Task: estimate the hybrid DFT (HSE06) result for CsCdSbTe3 [Cmcm].
Answer: theoretical lowest direct bandgap 0.93 eV

Q: What does DFT (r2SCAN) give for LiMn2FeO4 [I-42m]?
A: The highest magnetic moment on any atom is 3.82 Bohr magnetons, the J_s is 0.62 T and the energy by which FM order is favored over the best competing order is -371 meV per magnetic atom.

Q: What does DFT (r2SCAN) give for NaIn2AlF6 [Fm-3m]?
A: The shear modulus G is 12 GPa and the tensile modulus is 32 GPa.

Task: estimate the DFT (r2SCAN) result for hexagonal BaTiS3 [P63/mmc].
Answer: E_form -1.9 eV atom⁻¹

Q: What does DFT (r2SCAN) give for UTaTe8 [P4/mcc] (remark: the magnetic order is undecided)?
A: The highest magnetic moment on any atom is 2.27 Bohr magnetons, the J_s is 0.00 T, the abs(P(E_F)) is 0.0 % and the energy by which FM order is favored over the best competing order is -4 meV per magnetic atom.

Q: What does DFT (r2SCAN) give for Tl2SrO2F4 [Ccce]?
A: The E_form is -2.3 eV atom⁻¹.

Task: estimate the r2SCAN0 result for KSmF4 [Pnma].
Answer: V/N 14 Å3/atom
When it is measured, the volume is 15.10 Å³/atom (diffraction).

Task: estimate the DFT (r2SCAN) result for Zn2PN3 [Imm2].
Answer: net magnetic moment μ 0.0 μB/atom

Q: What does r2SCAN+U give for Ni3MnCl8 [R-3m]?
A: The theoretical band-gap energy is 2.6 eV.

Task: estimate the r2SCAN0 result for LiCaCl3 [R3c].
Answer: theoretical lowest direct bandgap 8.35 eV, ρ 2.20 g/cm3 and decomposition energy (negative if stable) 16 meV atom⁻¹

Task: estimate the PBEsol, Reuss's bound at 300 K result for LuCo3B2 [P6/mmm].
Answer: B_R (300 K, PBEsol) 226.1 GPa

Q: What does r2SCAN+U give for NaSrCrF6 [P21/c] (remark: the magnetic order is undecided)?
A: The net magnetic moment μ is 0.3 μB/atom.

Task: estimate the DFT (r2SCAN) result for orthorhombic MnGeN2.
Answer: ρ 5.46 g/cm3, decomposition energy (negative if stable) -38 meV atom⁻¹ and cohesive energy of the solid 4.57 eV atom⁻¹
In the lab, it shows a density of 5.15 g/cm³ (MgGeN2 type, orthorhombic, hydrostatic displacement in CCl4).

Task: estimate the DFT-PBE result for Sc3PbC [Pm-3m].
Answer: V/N 19 Å3/atom

Q: What does DFT (r2SCAN) give for CoRu2Be3 [P63/mmc]?
A: The V/N is 10 Å3/atom.

Task: estimate the r2SCAN+rVV10 result for Ba2La6O11 [R-3m].
Answer: E_form -3.5 eV atom⁻¹

Q: What does DFT (r2SCAN) give for Li7Lu3Cu2As6 [P31m] (gap: HSE06, wavelength: 1064, thickness: 500)?
A: The theoretical Kane energy parameter of the lowest vertical band-to-band transition is 0.03 eV.

Task: estimate the r2SCAN+D4 result for As6O5Cl8 [P1].
Answer: lattice energy 162.3 kJ mol⁻¹

Q: What does DFT (r2SCAN) give for Cr3Zn2C [P-3m1]?
A: The highest magnetic moment on any atom is 3.40 Bohr magnetons, the J_s is 0.00 T, the abs(P(E_F)) is 0.0 % and the energy by which FM order is favored over the best competing order is -197 meV per magnetic atom.

Task: estimate the r2SCAN+U result for LiYVO4 [P4/nmm].
Answer: E_form -3.0 eV atom⁻¹

Task: estimate the PBE+U result for Fe3VO6 [R-3].
Answer: theoretical band-gap energy 1.0 eV

Q: What does hybrid DFT (HSE06) give for SbAs3Te6 [Pm]?
A: The theoretical band-gap energy is 0.5 eV.

Task: estimate the hybrid DFT (HSE06) result for K2NiS2 [I4/mmm].
Answer: theoretical band-gap energy 2.7 eV

Q: What does DFT (r2SCAN) give for BaNbN2 [P4/nmm]?
A: The highest magnetic moment on any atom is 0.07 Bohr magnetons, the J_s is 0.06 T, the abs(P(E_F)) is 19 % and the energy by which FM order is favored over the best competing order is 1 meV per magnetic atom.